Computed values

| Formula | Symmetry | System | Functional | Remark | Result | experimental value |
|---|---|---|---|---|---|---|
| USi2 | Cmmm | - | TASK | - | calculated energy band gap 0.00 eV | - |
| Hf2Fe2RhPdAl2 | P-4m2 | - | PBEsol | - | V/N 14.5 Å³ per atom | - |
| Ba2CaSb2 | P-3m1 | - | WC | doubtful: the gap is so narrow that the bands may be inverted | mh* (harmonic average over directions) 0.245 m0 | - |
| RuF2Br2 | Cmmm | - | r2SCAN+rVV10 | not the ground state | bulk modulus B 24 GPa | - |
| HfPd2NiGe2 | P-4m2 | - | PBEsol | - | near-Fermi-level density of states (DOS, window half-width ≈ 0.2 eV) 0.656 states/eV per atom | - |
| 4H-Si | - | - | r2SCAN | - | C33 218.2 GPa; C44 57.89 GPa; νH 0.214; Vickers hardness (empirical model) 10.39 GPa; vL (polycrystal) 9.033 km/s; transverse wave speed cT in a polycrystalline solid 5.446 km/s | Si (Fd-3m): Poisson's ratio 0.23 (substrate); Si (cubic, Fd-3m): longitudinal speed of sound 9 km/s, transverse speed of sound 5.344 km/s (0 K); Si (diamond, Fd-3m): Knoop hardness 1150 kgf/mm², or 11.28 GPa (300 K) |
| Sc4Fe | I4/m | +1.5% uniaxial strain along [001] | PBEsol | - | near-Fermi-level density of states (DOS, window half-width ≈ 0.2 eV) 1.055 states/eV per atom; strain energy Es 1.820 meV per atom; longitudinal stress in uniaxial tension (+) or compression (−) 1.761 GPa | - |
| TiZrCN | R3m | -1.6% uniaxial strain along [1-100] | HSE06 | - | calculated energy band gap 0.00 eV | - |
| SrCa5Pt3Li3 | Cm | - | TM | doubtful: the average over energy may be far from the value at the Fermi level itself, and can even change the other way | near-Fermi-level density of states (DOS, window half-width ≈ 0.4 eV) 0.547 states/eV per atom | - |
| MgInCl5 | Immm | - | PBEsol | - | lowest optical-branch frequency at the BZ center (negative for an imaginary mode) -97.40 1/cm | - |
| CH8N4O4Te | P-1 | +1% biaxial strain in the (100) plane | HSE06+D3(BJ) | - | calculated energy band gap 4.47 eV | - |
| Ta3Sn | Pm-3n | - | LDA | - | near-Fermi-level density of states (DOS, window half-width ≈ 0.2 eV) 1.181 states/eV per atom | - |
| C3H20Cl2N2O5Pt | P-1 | at 1 GPa | HSE06+D3(BJ) | - | V/N 8.5 Å³ per atom | C3H20Cl2N2O5Pt (P-1) at ambient pressure: volume 9.32 Å³/atom (150 K, diffraction) |
| MgAg2SnSe4 | I-42m | -1.5% biaxial strain in the (110) plane | PBEsol | - | strain energy Es 2.685 meV per atom; average in-plane stress (tensile positive) -1.025 GPa | - |
| 3R-MoSe2 | - | +2% uniaxial strain along [0001] | GFN1-xTB (tight binding) | doubtful: it relaxed to a cell whose proportions differ from the given one's by over 8% | mh* (harmonic average over directions) 1.601 m0; strain energy Es 1.408 meV per atom; longitudinal stress in uniaxial tension (+) or compression (−) 1.080 GPa | MoSe2 (phase not stated): hole mass 0.67 m_e (monolayer, spin-resolved, lighter of two spin-split valence bands) |
| TlPbI2Br | Pmmm | - | PBEsol | - | mh* (harmonic average over directions) 0.313 m0 | - |
| NpH3 | P-3m1 | +3.6% biaxial strain in the (0001) plane, other dimensions held | HSE06 | doubtful: the result may have an error that comes from the set-up or the analysis | largest single-site spin moment (m_max) 2.925 μ_B | - |
| Mn2Cl2BrI | R3m | - | r2SCAN+rVV10 | - | calculated energy band gap 1.69 eV | - |
| B4Al3Sb4As3 | Imm2 | - | PET-OMat-S (machine-learned potential) | - | bulk modulus B 77 GPa | - |
| YHfNO2 | I212121 | - | HSE06 | - | calculated energy band gap 3.65 eV | - |
| MnAl2TiO6 | R3 | - | r2SCAN | not the ground state | mh* (harmonic average over directions) 2.255 m0; GH 104.8 GPa; isotropic Young's modulus in the Voigt–Reuss–Hill (VRH) scheme 270.5 GPa; C11 398.9 GPa; C12 181.1 GPa; C13 116.3 GPa | - |
| Ba2CoAuN2 | Pmmm | - | AM05 | - | near-Fermi-level density of states (DOS, window half-width ≈ 0.4 eV) 0.657 states/eV per atom; largest single-site spin moment (m_max) 0.952 μ_B | - |
| HfCo3 | Pm-3m | - | PBEsol | - | mass per unit volume 11.98 g/cm³; mean nearest-neighbour (NN) spacing 2.592 Å; unit cell dimension a 3.665 Å; average nearest-neighbor distance at the 12-coordinate Hf site 2.592 Å | - |
| AgAlS2 | P3m1 | -1% uniaxial strain along [11-20] | r2SCAN | - | strain energy Es 0.669 meV per atom; longitudinal stress in uniaxial tension (+) or compression (−) -1.185 GPa | - |
| C20H8S2 | P21/c | at 1.5 GPa | r2SCAN+D3(BJ) | doubtful: two programs disagree under rVV10 | unit cell dimension a 9.480 Å; unit-cell parameter b 3.997 Å; c 17.08 Å | C20H8S2 (P21/c): a = 9.659, b = 4.373 Å (single crystal, 173 K, single-crystal X-ray diffraction, on the paper's own axes) |
| ScTaC2 | Pmmn | -2% uniaxial strain along [100] | r2SCAN | - | V/N 11.6 Å³ per atom | - |
| SnZn4SeTe4 | I4/mmm | - | HSE06 | - | calculated energy band gap 0.00 eV | - |
| Sc3Ni2Hg | P4/mmm | - | vdW-DF-cx | - | near-Fermi-level density of states (DOS, window half-width ≈ 0.2 eV) 0.703 states/eV per atom | - |
| β-MoGe2 | I4/mmm | -1.5% uniaxial strain along [100] | r2SCAN | - | V/N 14.9 Å³ per atom | unstrained MoGe2 (Pnma): volume 15.65 Å³/atom (diffraction) |
| NaAlSi | P4/nmm | -1% biaxial strain in the (001) plane | PET-OMat-S (machine-learned potential) | without LO-TO splitting | maximum zone-center phonon frequency (no LO-TO splitting) 379 1/cm | - |
| Cd3Zn3Se5Te | P3m1 | - | PBEsol | - | strong optical absorption onset E_onset at 10 μm⁻¹ 2.533 eV; reflectivity R(λ = 589 nm) 25.84 %; refractive index n (λ = 589 nm) 3.039; extinction coefficient at 589 nm 0.281; refractive index n (λ = 193 nm) 1.958; extinction coefficient at 193 nm 2.210 | - |
| wolframite-type GaTaO4 | - | - | PBEsol | - | V/N 10.6 Å³ per atom | - |